Calculated properties

Ba<sub>4</sub>Se<sub>3</sub>Te [Pmmm, #47] / HSE / theoretical energy gap: 2.60 eV
K<sub>2</sub>CdTe<sub>2</sub> [Ibam, #72] / r²SCAN+SOC / V/N: 38.5 Å^3/atom
Au<sub>3</sub>Cu<sub>5</sub> [Cmmm, #65], at 12 GPa / PET-MAD-S 1.6 (machine-learned potential) (remark: without LO-TO splitting) / ω<sub>max</sub>(Γ): 241 1/cm
In<sub>2</sub>Te [C2/m, #12] / HSEsol / theoretical energy gap: 0.00 eV
CsHSe [R3m, #160] / GGA-PBEsol / lattice constant a: 5.604 angstrom / cell parameter along the c axis: 10.67 angstrom / D<sub>calc</sub>: 3.653 g/cm3 / mean NN distance: 2.074 angstrom
SrZnF<sub>5</sub> [C2/c, #15] / GGA-PBEsol / E<sub>f</sub>: -2.62 eV/atom
CuHg<sub>2</sub>AlS<sub>4</sub> [I-42m, #121] / r²SCAN / m<sub>e</sub>*: 0.11 m₀
Zr<sub>4</sub>In<sub>2</sub>BC [P-3m1, #164] / r²SCAN / V/N: 19.1 Å^3/atom
TlCdCsF4 [I4mm] / r²SCAN / theoretical direct gap E<sub>g</sub>,dir: 4.820 eV
SrAl2P2 [P63/mmc] / r²SCAN / E<sub>f</sub>: -0.86 eV/atom
AlBN2 [R3m], +0.8% uniaxial strain along [0001] / CHGNet 0.3.0 (machine-learned potential) / E(ε) − E(0): 0.623 meV per atom / uniaxial tensile stress (negative in compression): 3.003 GPa
LaC [I4/mmm, #139] / HSE / theoretical energy gap: 0.00 eV
Cd<sub>2</sub>ZnSTe<sub>2</sub> [I-4m2, #119] / GGA-PBEsol / V/N: 28.7 Å^3/atom
TiAuAl [I4mm, #107] / GGA-PBEsol (remark: without LO-TO splitting) / ω<sub>max</sub>(Γ): 310 1/cm
MgGaAl [I4mm] / PET-MAD-S 1.6 (machine-learned potential) / E<sub>f</sub>: -0.01 eV/atom
α-Ga2O3 [R-3c], -3.6% biaxial strain in the (10-10) plane / BLYP / V/N: 10.1 Å^3/atom [expt.: unstrained Ga2O3 (C2/m): volume = 10.44 Å³/atom (273 K, diffraction)]
ZrIn<sub>6</sub> [Fm-3m, #225] / MACE-MPA-0 (machine-learned potential) / B<sub>0</sub>: 58 GPa
NaH<sub>2</sub>N [Cm, #8] / HSE / theoretical energy gap: 3.34 eV
Cs2Li2OIBr [#107] / MACE-MPA-0 (machine-learned potential) / V/N: 30.4 Å^3/atom
ZrSn<sub>2</sub>Te<sub>6</sub> [P-31m, #162] / LDA (VWN) / electronic density of states near the Fermi level (within about 0.2 eV): 0.957 states/eV per atom
Y<sub>2</sub>TeSe<sub>3</sub> [P-4m2, #115] / GGA-PBEsol (remark: without LO-TO splitting) / ω<sub>max</sub>(Γ): 206 1/cm
Zr2Ni2Ga [Cmmm] / GGA-PBEsol (remark: without LO-TO splitting) / ω<sub>max</sub>(Γ): 262 1/cm
Hf<sub>2</sub>Pd [I4/mmm, #139] / MACE-MPA-0 (machine-learned potential) / lowest Γ-point phonon frequency excluding acoustic modes (imaginary reported as negative): 92.77 1/cm
rutile TiO<sub>2</sub> [P4<sub>2</sub>/mnm, #136] / HSE12s / V/N: 10.2 Å^3/atom [expt.: volume = 10.41 Å³/atom (diffraction)]
In<sub>2</sub>Ga<sub>3</sub>Sb<sub>5</sub> [R3m, #160] / r²SCAN / lowest Γ-point phonon frequency excluding acoustic modes (imaginary reported as negative): 28.82 1/cm / lattice thermal conductivity at 300 K, averaged over x, y and z: 11.45 W/(m K) / phonon thermal conductivity perpendicular to the c-axis at 300 K: 12.67 W/(m K) / isotropic average of the lattice thermal conductivity tensor at 300 K in the absence of isotopic disorder: 11.58 W/(m K)
MnCo<sub>2</sub>CuN [P4/mmm, #123] / HSE (remark: without LO-TO splitting) / ω<sub>max</sub>(Γ): 727 1/cm
LaCuZn2 [R3m], on the lattice of LaPtZn2 / rSCAN / theoretical energy gap: 0.00 eV
Li<sub>5</sub>NBr<sub>2</sub> [Immm, #71], at 8 GPa / GGA-PBEsol / low-frequency dielectric constant: 6.8
Ti<sub>2</sub>Pt [I4/mmm, #139] / PBEsol+DMFT / theoretical energy gap: 0.00 eV
Lu<sub>2</sub>C<sub>3</sub>N<sub>6</sub> [C2/m, #12] / GGA-PBEsol / Hill shear modulus: 51.20 GPa / Hill-averaged Young's modulus: 134.0 GPa / Poisson's ratio ν<sub>H</sub> in the Hill approximation: 0.309 / polycrystalline longitudinal sound velocity: 5.563 km s⁻¹ / transverse sound velocity v<sub>t</sub> of the polycrystalline aggregate: 2.925 km s⁻¹
NaCaCdInBr6 [R3] / r²SCAN+rVV10 / m<sub>e</sub>*: 0.65 m₀
Li<sub>2</sub>LaGaO<sub>4</sub> [I-42m, #121], on the lattice of Li2LaAlO4 / r²SCAN+D3(BJ)-ATM / low-frequency dielectric constant: 12.5